{"compound": "NaInSe₂", "space_group": "R3̄m", "system": "+1.2% uniaxial strain along [1-100]", "method": "HSE06@PBE", "calculated E_g (direct) [eV]": 2.019}
{"compound": "HfSiO₄", "space_group": "Cmmm", "system": "+1.2% biaxial strain in the (100) plane", "method": "DFT (PBEsol)", "calculated E_g (direct) [eV]": 1.665}
{"compound": "CsPbSnI5", "space_group": "Fmmm", "method": "DFT (LDA)", "calculated E_g (direct) [eV]": 1.637}
{"compound": "cubic LaInO₃", "method": "DFT (PBEsol)", "calculated E_g (direct) [eV]": 2.268}
{"compound": "Sc2Ge2Se5", "system": "sheet, -1% biaxial strain in its plane", "method": "DFT (LDA)", "calculated E_g (direct) [eV]": 0.836}
{"compound": "NaBiF₆", "space_group": "Fm3̄m", "method": "rev-vdW-DF2", "calculated E_g (direct) [eV]": 2.180}
{"compound": "GaAlAsSb", "space_group": "R3m", "system": "+1.6% biaxial strain in the (0001) plane, other dimensions held", "method": "DFT (PBEsol)", "remark": "doubtful: the gap is so narrow that the bands may be crossed or inverted", "calculated E_g (direct) [eV]": 0.101}
{"compound": "InGa2P3", "space_group": "I-4m2", "system": "+1.5% biaxial strain in the (110) plane", "method": "RPBE", "calculated E_g (direct) [eV]": 1.206}
{"compound": "NiPS₃", "space_group": "C2/m", "system": "+1% biaxial strain in the (001) plane, other dimensions held", "method": "SCAN", "calculated E_g (direct) [eV]": 1.853, "measured": "unstrained NiPS3 (monoclinic, C2/m): optical gap = 1.6 eV"}
{"compound": "SiGe", "space_group": "Imm2", "system": "-2.25% biaxial strain in the (100) plane", "method": "GLLB-SC", "calculated E_g (direct) [eV]": 1.131}
{"compound": "YScAl₂N₄", "space_group": "P2/m", "system": "-1% biaxial strain in the (001) plane", "method": "HSEsol", "calculated E_g (direct) [eV]": 1.601}
{"compound": "In2AlPSb2", "space_group": "P3m1", "system": "at 2 GPa", "method": "LAK", "calculated E_g (direct) [eV]": 0.218}
{"compound": "ScYAl2O6", "space_group": "R32", "method": "HSEsol", "calculated E_g (direct) [eV]": 5.838}
{"compound": "TiSiN2O", "space_group": "P21", "system": "+1.5% biaxial strain in the (001) plane", "method": "DFT (LDA)", "calculated E_g (direct) [eV]": 2.467}
{"compound": "cotunnite HfO2", "space_group": "Pnma", "system": "-2.25% biaxial strain in the (100) plane", "method": "HSE06@PBE", "calculated E_g (direct) [eV]": 4.878, "measured": "unstrained HfO2 (monoclinic, P21/c): smallest direct gap = 5.61 eV (powder, 300 K, diffuse reflectance)"}
{"compound": "Ge₄SSeTe₂", "space_group": "C2/m", "method": "hybrid DFT (HSE06)", "calculated E_g (direct) [eV]": 0.285}